DFT results

Calculations on GaIn₅Se₆ (space group #8) with r2SCAN+D3(BJ) yield a lattice parameter a of 16.95 Å, a length of lattice vector b of 3.971 Å, a unit-cell edge length c of 12.41 Å, a ρ_calc of 5.385 g/cm^3, a mean distance to the closest neighbouring atom of 2.594 Å and a ∠(a, c) of the conventional cell of 124.4 degrees.
As measured, Co (Fm-3m) has a mean surface energy of 1.95 J/m² (solid at melting point). Calculations on a (110) slab of Co (space group #225) (7.5 Å thick layer) with MEAM (force field) yield a surface energy of 2.2 J/m².
Calculations on a neutral N vacancy (site 3 of 4) in Mg2GeSiN4 (space group Pc) (32-atom cell) with revTPSS yield a net spin magnetisation per cell of 1 μB and a maximum local spin moment of 0.145 μB.
Experimentally, AlGaO3 (alloy, R-3c) has a band gap of 6.45 eV (film, XPS energy-loss onset). Calculations on a (112̄0) slab of AlGaO₃ (space group #148) (4.9 Å thick layer) with HSE06@PBE yield a calculated band gap of 3.6 eV.
With PBE, we obtain for the (11-20) surface of Al5P3As2 (space group R3m) (3.9 Å film) a calculated band gap of 2.1 eV.
With PBE, we obtain for C₄Ge₃Si₇ (space group #160) a mean density of states in a window of roughly ±0.4 eV centred on E_F of 0.230 states/eV per atom.
With SevenNet-l3i5 (machine-learned potential), we obtain for a (100) slab of B₂Ba₂CaO₆ (space group #12) (4.2 Å thick layer) a surface energy of 0.8 J/m².
With PBEsol, we obtain for As₂MgSi (space group #166) a mean density of states in a window of roughly ±0.4 eV centred on E_F of 0.390 states/eV per atom.
Calculations on neutral interstitial As in AlAsGaN (space group #156) (36-atom simulation cell) with PBEsol yield a greatest distance moved by any host atom of 1.420 Å.
With revPBE, we obtain for a (001) slab of rock-salt SnTe (15.7 Å thick layer) (remark: doubtful: the k-points may have missed a band edge, or a crossing of bands) an ionization potential of 3.9 eV.
With HSE06@PBE, we obtain for a neutral missing O atom (site 4 of 6) in O₄SiSn (space group #3) (36-atom simulation cell) a calculated width of the largest electronic gap close to E_F of 4.400 eV and a calculated gap between the highest occupied and lowest unoccupied levels of 4.400 eV.
Experiment gives Si2Ti (Fddd) a work function of 4 eV. With PBEsol, we obtain for a (001) slab of C49 Si₂Ti (3.6 Å thick layer) a vacuum work function of 4.3 eV.